## cubic K2NaSb (F-43m, #216)
PET-OMat-S (machine-learned potential) results
heat of formation: -0.39 eV atom⁻¹

## orthorhombic C4HfTa3 (Pmmm, #47), with the lattice vectors of Ta3TiC4
r2SCAN+SOC results
N(E) within ~0.2 eV of EF: 0.292 states/eV per atom

## ZrGeO4 (I41/a), -1.6% biaxial strain in the (100) plane
r2SCAN results
strain-induced change in total energy: 6.688 meV/atom
average in-plane stress (σxx + σyy)/2 (tensile > 0): -6.532 GPa

## tetragonal AgGa2Ta (P4/mmm, #123)
rSCAN results
remark: doubtful
mean Fermi velocity ⟨vF⟩: 7.016 10⁵ m/s

## L12 CrPt3 (Pm-3m, #221), (001) plane strained biaxially by +0.75%
HSE06 results
remark: without LO-TO splitting
ω_max(Γ): 198 1/cm

## rhombohedral Ca2PtSe (R-3m, #166)
DD-RSH-CAM results
calculated bandgap: 1.53 eV

## InB3N4 (Cm)
PBEsol results
remark: without LO-TO splitting
ω_max(Γ): 1215 1/cm

## tetragonal GeMn2Pt (P4/mmm, #123), -2.4% [100] uniaxial strain
r2SCAN results
remark: without LO-TO splitting
ω_max(Γ): 255 1/cm

## BaSrIrGa (R3m)
PET-MAD-S 1.6 (machine-learned potential) results
modulus of rigidity (Hill average): 7.22 GPa
Hill-averaged Young's modulus: 19.71 GPa
C11: 67.94 GPa
C12: 38.68 GPa
C13: 5.78 GPa
C33: 24.74 GPa

## cubic Al2CuIr (Fm-3m, #225)
PBEsol results
heat of formation: -0.57 eV atom⁻¹

## α-CaF2, +2% [110] uniaxial strain
HSE06 results
calculated bandgap: 9.37 eV
experimental value: unstrained CaF2 (Fm-3m): band gap = 12.5 eV

## Sr3CaSiGeO8 (C2)
r2SCAN results
heat of formation: -2.99 eV atom⁻¹

## tetragonal CdNaRbS2 (I-4m2, #119)
TPSS results
heat of formation: -0.95 eV atom⁻¹

## CuPt-type In0.5Ga0.5As
vdW-DF3-opt1 results
remark: doubtful: it includes the strain energy of another functional's geometry
relative total energy (P3m1 phase taken as zero): -11.74 meV/atom

## tetragonal Al2In2NSb3 (P-4m2, #115)
PBEsol results
N(E) within ~0.2 eV of EF: 0.184 states/eV per atom
modulus of rigidity (Hill average): 21.05 GPa
Hill-averaged Young's modulus: 56.55 GPa
C11: 86.97 GPa
C12: 49.51 GPa
C13: 48.14 GPa

## cubic InLiPtZr (F-43m, #216), (001) plane strained biaxially by +1%
vdW-DF3-opt2 results
strain-induced change in total energy: 1.642 meV/atom
average in-plane stress (σxx + σyy)/2 (tensile > 0): 1.587 GPa

## monoclinic HfO3Pb (C2/m, #12)
r2SCAN+rVV10 results
calculated bandgap: 2.52 eV
experimental value: HfO3Pb (perovskite, Pbam): band gap = 3.4 eV (optical measurement)

## monoclinic Se3Y2 (C2/m, #12)
r2SCAN results
lowest ω_opt(Γ) (< 0 if imaginary): 77.16 1/cm

## orthorhombic ordered Mg0.2Zn0.4Hg0.4Te (Imm2, #44)
r2SCAN results
remark: without LO-TO splitting
ω_max(Γ): 280 1/cm

## rutile O2Sn
HSE12s results
calculated bandgap: 3.61 eV
experimental value: band gap = 3.6 eV (n-type)

## tetragonal Co3NbTi4 (P4/mmm, #123)
PBEsol results
calculated bandgap: 0.00 eV

## hexagonal Ga2Sb (P6_3/mmc, #194), +2.4% [0001] uniaxial strain
r2SCAN results
average transverse strain: -0.537 %

## monoclinic Ag3AuCa2Mg2Zn2 (C2, #5)
r2SCAN results
ρ: 6.081 g cm⁻³
mean nearest-neighbor separation: 2.799 angstrom
unit-cell parameter a: 5.846 angstrom
length of lattice vector b: 12.51 angstrom
length of lattice vector c: 5.831 angstrom
conventional-cell β: 92.44 °

## cubic CuGeZn (F-43m, #216)
SevenNet-l3i5 (machine-learned potential) results
remark: without LO-TO splitting
ω_max(Γ): 188 1/cm